hybrid DFT (HSE06) predicts that trigonal RbIrS2 [P-3m1] has an elastic tensor component C33 of 121.0 GPa, an elastic tensor component C44 of 31.65 GPa, a polycrystalline Poisson's ratio ν (Hill average) of 0.265, a polycrystalline longitudinal sound velocity of 4.518 km/s, a speed of sound (shear waves, polycrystal) of 2.556 km/s and a Debye temperature from elastic wave velocities of 305.4 K.

SevenNet-0 (machine-learned potential) gives WP [I41md] a volume per atom of 14.6 A^3/atom. Measurements on WP (Pnma) find a volume of 14.39 Å³/atom (diffraction).

OFR2 gives rhombohedral Ba2SrRu3O9 [R-3m] (external pressure of 6 GPa) a D(E) averaged from about 0.4 eV below to about 0.4 eV above E_F of 0.593 states/eV per atom.

DFT (r2SCAN) gives monoclinic Ca2V3O8 [C2/m] (+1.5% isotropic strain within the (001) plane) a max. atomic spin moment m_s of 0.864 Bohr magnetons, an elastic strain energy of 1.726 meV/atom and an average in-plane stress (tensile positive) of 0.587 GPa.

DFT (PBEsol) predicts that ZnIn2SnSb4 [Amm2] has a total-energy difference E − E(ordered I-42m) of 9.735 meV/atom.

DFT (r2SCAN) gives BeCd4S5 [R3m] an electron band mass of 0.19 m_e.

SCAN+rVV10 gives wurtzite InAs [P63mc] (+1.6% biaxial strain in the (10-10) plane, other dimensions held) an elastic strain energy of 4.403 meV/atom and an average in-plane stress (tensile positive) of 2.021 GPa.

DFT (LDA) gives Cs2AgBiBr6 [Fm-3m] (+2.4% biaxial strain in the (001) plane) an orientationally averaged effective hole mass (harmonic average) of 0.320 m_e, an elastic strain energy of 7.872 meV/atom and an average in-plane stress (tensile positive) of 1.455 GPa.